First-principles data

Crystal & Space group & Case & Method & Remark & Result & observed \\
\hline
indium monoantimonide & Pmmn & uniaxial strain ε = -2% along [010] & PBE & - & V/N 28.1 Å3/atom & unstrained InSb (F-43m): volume = 33.85 Å³/atom (diffraction) \\
Sr2HfTiO6 & P4/mmm & +1.2% uniaxial strain along [001] & PBEsol & - & strain-induced change in total energy 1.673 meV/atom; applied uniaxial stress (σ > 0 for tension) 3.665 GPa & - \\
Ti2IrNiSi2 & P21/m & - & r2SCAN & - & V/N 13.7 Å3/atom & - \\
TiAsCl & P3m1 & under biaxial strain of +0.5% in the (0001) plane & LDA & without LO-TO splitting & top zone-centre optical mode 328 1/cm & - \\
1T-platinum(IV) selenide & - & under biaxial strain of -1.5% in the (0001) plane & PBE+D3(BJ) & - & a-axis length 3.715 Å; unit-cell parameter c 4.923 Å; density 9.963 g cm⁻³; mean nearest-neighbour (NN) spacing 2.515 Å; smallest first-neighbour distance of platinum 2.515 Å; longest Pt–neighbour distance in the first coordination sphere 2.515 Å & unstrained PtSe2 (CdI2 type (C6), P-3m1): a = 3.72, c = 5.06 Å; unstrained PtSe2 (P-3m1): density = 9.53 g/cm³ \\
lutetium nickel borocarbide & I4/mmm & - & PBE & - & V/N 10.6 Å3/atom & - \\
hafnium titanate & I-4m2 & - & HSEsol & - & calculated band-gap energy 3.76 eV & HfTiO4 (orthorhombic, Pbcn): optical gap = 3.42 eV (film, as deposited, indirect allowed transition, XPS Hf:Ti 0.48:0.52, optical absorption) \\
InScO3 & R3 & in the InAlO3 lattice & PBE & - & calculated direct gap Eg,dir 3.708 eV & - \\
Ge7C & P3m1 & - & revPBE & doubtful & DOS within ~0.2 eV of EF 0.073 states/eV per atom & - \\
In5P2As3 & R3m & under biaxial strain of +0.75% in the (11-20) plane & PBEsol & - & a-axis length 4.266 Å; unit-cell parameter c 52.38 Å; density 5.227 g cm⁻³; mean nearest-neighbour (NN) spacing 2.590 Å; smallest first-neighbour distance of phosphorus 2.561 Å; longest P–neighbour distance in the first coordination sphere 2.592 Å & - \\
Sc3Al2N5 & I4/mmm & - & MACE-MPA-0 (machine-learned potential) & - & elastic modulus C44 156.7 GPa & - \\
AgFeC2O6 & R-3 & - & PBE & not the ground state; doubtful & effective mass of electrons 1.72 m₀ & - \\
Ru4PbSi3 & R3 & - & PET-OMAD-S (machine-learned potential) & - & lowest zone-centre optic mode frequency (negative when imaginary) 106.3 1/cm & - \\
Y2AlSi2 & Immm & +4.5% uniaxial strain along [010] & r2SCAN & - & calculated band-gap energy 0.00 eV & - \\
tantalum(III) nitride & P63/mmc & - & PBEsol & - & DOS within ~0.2 eV of EF 0.233 states/eV per atom; mean magnitude of the group velocity on the Fermi surface 5.420 10⁵ m/s & - \\
TaSn2S6 & P-3m1 & - & rev-vdW-DF2 & - & a-axis length 3.575 Å; unit-cell parameter c 17.62 Å; density 5.199 g cm⁻³; mean nearest-neighbour (NN) spacing 2.549 Å & - \\
calcite-type vanadium(III) borate & - & under biaxial strain of +2.4% in the (0001) plane & PET-OMat-S (machine-learned potential) & - & strain-induced change in total energy 13.07 meV/atom; mean biaxial stress (tension positive) 9.134 GPa & - \\
corundum-type gallium sesquioxide & - & uniaxial strain ε = +1.2% along [0001] & MACE-MPA-0 (machine-learned potential) & - & V/N 10.0 Å3/atom & unstrained Ga2O3 (C2/m): volume = 10.44 Å³/atom (273 K, diffraction) \\
Si2CGe & P3m1 & - & PBEsol & - & E_f 0.31 eV/atom & - \\
vanadium(IV) telluride & - & sheet, biaxial in-plane strain ε = +2% & HSE06 & doubtful & net spin moment 0.46 μ_B/atom & - \\
Na2H2SbCl & Pm & - & PET-OMat-S (machine-learned potential) & - & lowest zone-centre optic mode frequency (negative when imaginary) -1352 1/cm & - \\
La2PtSi6 & Amm2 & under biaxial strain of -1.6% in the (001) plane & PBEsol & - & longest La–neighbour distance in the first coordination sphere 3.372 Å; (001) out-of-plane strain 1.012 % & - \\
hexagonal Mg2Ni & P6222 & under biaxial strain of -0.75% in the (10-10) plane & PBEsol & - & DOS within ~0.4 eV of EF 0.484 states/eV per atom; strain-induced change in total energy 0.868 meV/atom; mean biaxial stress (tension positive) -1.107 GPa & - \\
C3Si & P3m1 & [0001]–[1-100] shear strain: +1.2% & LDA & - & calculated band-gap energy 1.05 eV & - \\
disilver carbonate & P-1 & in the Na2CO3 lattice & PBE & - & effective mass of electrons 0.54 m₀ & - \\
CsCl-type NbRu & - & - & WC & - & V/N 15.6 Å3/atom & volume = 16.14 Å³/atom (diffraction) \\
Pd2RuNiGe2 & P-6m2 & - & MACE-MPA-0 (machine-learned potential) & - & bulk elastic modulus 167 GPa & - \\
Al6P4SbAs & Cm & - & PET-OMAD-S+D3(BJ) (machine-learned potential) & - & Voigt–Reuss–Hill shear modulus 38.33 GPa; E_Hill 98.89 GPa; Poisson's ratio from the Hill-averaged bulk and shear moduli 0.290; hardness (Vickers, empirical estimate) 5.787 GPa; isotropic aggregate VP 6.458 km s⁻¹; S-wave velocity of the polycrystalline material 3.511 km s⁻¹ & - \\
α-quartz silicon(IV) oxide & - & - & revTPSS & - & calculated direct gap Eg,dir 6.272 eV & SiO2 (P42/mnm): optical gap = 8.75 eV (single crystal, 290 K, optical absorption threshold) \\
CdMgSSe & P3m1 & under biaxial strain of +0.75% in the (0001) plane & PBE & - & static dielectric constant 8.7 & - \\
IrPt4Al7 & P2/m & P = 8 GPa & PBEsol & - & DOS within ~0.4 eV of EF 0.313 states/eV per atom & - \\
FeCoPd & P3m1 & uniaxial strain ε = -2% along [0001] & PBEsol & - & V/N 12.3 Å3/atom & - \\